According to r2SCAN, Y2RuZnC (space group P4/mmm) ((100) biaxial strain, ε_∥ = +2%, ε_⊥ = 0) has an electronic density of states near the Fermi level (within about 0.2 eV) of 0.276 states/eV per atom, a total energy per atom referenced to zero strain of 16.05 meV per atom and a mean in-plane stress (negative in compression) of 6.406 GPa.
At the r2SCAN level, CrB-type scandium monosilicide shows an electronic density of states near the Fermi level (within about 0.2 eV) of 0.485 states/eV per atom and a mean Fermi velocity ⟨v_F⟩ of 4.606 10⁵ m/s.
At the PBEsol level, Co2Pt2Ni (space group Imm2) shows an electronic density of states near the Fermi level (within about 0.2 eV) of 1.129 states/eV per atom, an electron spin polarization in an energy window around E_F of -59.62 % and a maximum spin magnetic moment on a single atom of 1.795 Bohr magnetons.
At the PBEsol+SOC level, CeIrSn3 (space group I4mm) shows an electronic density of states near the Fermi level (within about 0.2 eV) of 1.993 states/eV per atom, a maximum spin magnetic moment on a single atom of 0.772 Bohr magnetons and a magnitude of the largest atomic orbital magnetic moment of 0.965 Bohr magnetons.
At the r2SCAN level, FePdNi (space group P-6m2) shows an electronic density of states near the Fermi level (within about 0.2 eV) of 0.762 states/eV per atom, a mean Fermi velocity ⟨v_F⟩ of 3.743 10⁵ m/s, an electron spin polarization in an energy window around E_F of -67.76 %, a Voigt–Reuss–Hill shear modulus of 74.24 GPa, a Hill-averaged Young's modulus of 196.8 GPa and a maximum spin magnetic moment on a single atom of 3.174 Bohr magnetons.
According to r2SCAN, Ag7Al2 (space group P-3m1) has an electronic density of states near the Fermi level (within about 0.2 eV) of 0.270 states/eV per atom.
According to PBEsol+SOC, L12 Fe3Ge (under uniaxial strain of +2% in the [001] direction, other dimensions fixed) has an electronic density of states near the Fermi level (within about 0.2 eV) of 0.789 states/eV per atom, a maximum spin magnetic moment on a single atom of 2.152 Bohr magnetons and a magnitude of the largest atomic orbital magnetic moment of 0.064 Bohr magnetons. In experiments on unstrained Fe3Ge (Pm-3m), the ordered moment is 2.2 μB (for Fe, magnetization and Mossbauer spectroscopy).
According to PBEsol, KBaTa2O6 (space group Fm-3m) has an electronic density of states near the Fermi level (within about 0.2 eV) of 0.162 states/eV per atom, a Voigt–Reuss–Hill shear modulus of 115.1 GPa, a Hill-averaged Young's modulus of 290.0 GPa, an elastic modulus C11 of 414.5 GPa, an elastic modulus C12 of 94.82 GPa and an elastic modulus C44 of 92.13 GPa.
At the PBEsol level, HfTi4N5 (space group Immm) (+1% uniaxial strain along [010]) shows an electronic density of states near the Fermi level (within about 0.2 eV) of 0.396 states/eV per atom, a total energy per atom referenced to zero strain of 1.781 meV per atom and a uniaxial tensile stress (negative in compression) of 5.572 GPa.
At the HISS level, PtPd2Zn6 (space group C2/m) (-0.75% biaxial strain parallel to (001)) shows an electronic density of states near the Fermi level (within about 0.2 eV) of 0.198 states/eV per atom, a total energy per atom referenced to zero strain of 0.816 meV per atom and a mean in-plane stress (negative in compression) of -1.135 GPa.
According to PBEsol, Y3PdMg2 (space group P4/mmm) has an electronic density of states near the Fermi level (within about 0.2 eV) of 0.833 states/eV per atom.
According to HSE06, Ni4AgAl5 (space group P4/mmm) (remark: doubtful) has an electronic density of states near the Fermi level (within about 0.2 eV) of 0.235 states/eV per atom.